Computed values

Crystal, Symmetry, System, Functional, Remark, Electron effective mass [mₑ], experiment
zinc-blende cadmium selenide, -, +1.6% biaxial strain parallel to (110), mBEEF, -, 0.11, "CdSe (F-43m): electron mass 0.119 m_e (film, doped, 10.5 nm, 4.2 K, cyclotron resonance)"
Sr3Ga3Si2SbO14, "P321, trigonal", -, r²SCAN, -, 0.44, -
C4H12CuN2O4, P21/c, at 0.5 GPa, r2SCAN+D3(BJ), doubtful: two programs disagree under rVV10, 4.61, -
C8H6N2O2S4, "P-1, triclinic", under 6 GPa, r2SCAN+rVV10, -, 0.44, -
LaYO3 (lanthanum yttrium oxide), "R-3, rhombohedral", -, HSE06, -, 0.55, -
monoclinic strontium aluminate, -, -0.5% biaxial strain parallel to (100), r²SCAN, -, 0.43, -
K2SCl4Br2, "I4/mmm, tetragonal", -, HSE06, -, 0.49, -
C8H18N2O4, C2/m, -, r2SCAN+D3(BJ), -, 2.13, -